DFT results

compound & symmetry & system & method & remark & result & expt. \\
\hline
AgAuCl₆CsRb & F4̄3m & - & MACE-MPA-0 (machine-learned potential) & - & cell volume per atom 27.9 Å³/atom & - \\
ordered Ca₀.₅Sr₀.₅HfO₃ & P4/mmm & at 3 GPa & PBE & without LO-TO splitting & maximum zone-center phonon frequency (no LO-TO splitting) 825 cm^-1 & - \\
MoN₂Nb & Pmm2 & -3.6% biaxial strain in the (001) plane, other dimensions held & PBEsol & - & electronic density of states near the Fermi level (within about 0.2 eV) 0.343 states/eV per atom; strain energy 84.41 meV atom⁻¹; mean in-plane stress (negative in compression) -39.12 GPa & - \\
B₂Fe₅Si & I4/mcm & +1.5% uniaxial strain along [001] & AM05 & - & net magnetization 1.10 Bohr magnetons per atom & unstrained B2Fe5Si (tetragonal Cr5B3 type, I4/mcm): saturation moment per atom = 1.133 μB (ceramic, 5 K, SQUID magnetometry) \\
OTa & Pm3̄m & - & MACE-MPA-0 (machine-learned potential) & - & bulk modulus 229 GPa & - \\
Cu2ZnSnS4 & I-4 & - & GLLB-SC & - & calculated minimum direct band gap 1.008 eV & - \\
Ge4Se3Te & Pm & -3.6% biaxial strain in the (001) plane & r2SCAN+rVV10 & - & strain energy 20.95 meV atom⁻¹; mean in-plane stress (negative in compression) -3.954 GPa & - \\
AlNbO₆Sr₂ & P4/mmm & on the lattice of Sr2ScNbO6 & TPSS & doubtful & hole effective mass (harmonic mean over directions) 1.285 mₑ & - \\
ordered GaAs₀.₅Sb₀.₅ & R3m & - & BLYP & - & electronic density of states near the Fermi level (within about 0.2 eV) 0.030 states/eV per atom & - \\
InGa3Al2N6 & Cm & -0.75% biaxial strain in the (001) plane & HSE06@PBE & - & calculated minimum direct band gap 2.819 eV & - \\
BaO₆PbTi₂ & Cm & - & PBE & - & calculated minimum direct band gap 2.805 eV & - \\
Al₂NP & P3m1 & - & PBE & - & Voigt–Reuss–Hill shear modulus 52.54 GPa; VRH-averaged elastic modulus E 135.6 GPa; elastic tensor component C11 167.6 GPa; elastic tensor component C12 81.28 GPa; elastic tensor component C13 59.39 GPa; elastic tensor component C33 241.1 GPa & - \\
B₂ClLaO₄ & P1̄ & at 8 GPa & r2SCAN & doubtful & CBM effective mass 2.96 mₑ & - \\
PtGe & P63mc & - & PBE & - & cell volume per atom 21.6 Å³/atom & PtGe (Pnma): volume = 16.14 Å³/atom (diffraction) \\
PbGe3Se4 & Pm & - & optB88-vdW & - & hole effective mass (harmonic mean over directions) 0.655 mₑ & - \\
Sr2HfSnO6 & C2/m & - & PBE & - & ΔH_f -2.82 eV atom⁻¹ & - \\
γ-InSe & - & - & LDA & - & cell volume per atom 28.2 Å³/atom & - \\
CeB6 & Pm-3m & - & MACE-MPA-0 (machine-learned potential) & - & Voigt–Reuss–Hill shear modulus 83.54 GPa; VRH-averaged elastic modulus E 217.9 GPa; elastic tensor component C11 392.9 GPa; elastic tensor component C12 81.79 GPa; elastic tensor component C44 53.63 GPa; Hill-averaged Poisson ratio 0.304 & C11 = 473 GPa (experiment of Lüthi et al. 1984), C12 = 16 GPa (experiment of Lüthi et al. 1984), C44 = 81 GPa (experiment of Lüthi et al. 1984) \\
layered LiCoO2 & R-3m & - & SevenNet-0 (machine-learned potential) & - & lowest Γ-point phonon frequency excluding acoustic modes (imaginary reported as negative) 187.9 cm^-1 & - \\
AlNbO₄ & Cmmm & +3% uniaxial strain along [001] & SevenNet-l3i5 (machine-learned potential) & - & cell volume per atom 10.8 Å³/atom & - \\
Al₂B₂GaN₅ & Cm & +1% uniaxial strain along [001] & LDA & - & calculated minimum direct band gap 3.055 eV & - \\
ZrTaSi2 & P21/m & - & RPBE & doubtful: it includes the strain energy of another functional's geometry & ΔH_f -0.62 eV atom⁻¹ & - \\
rutile NbO₂ & P4₂/mnm & - & MACE-MPA-0 (machine-learned potential) & - & cell volume per atom 12.2 Å³/atom & NbO2 (I41/a): volume = 11.69 Å³/atom (diffraction) \\
Cd₂PbS₃ & Cc & -3.6% uniaxial strain along [010], other dimensions held & PBEsol & doubtful & hole effective mass (harmonic mean over directions) 1.001 mₑ; strain energy 8.964 meV atom⁻¹ & - \\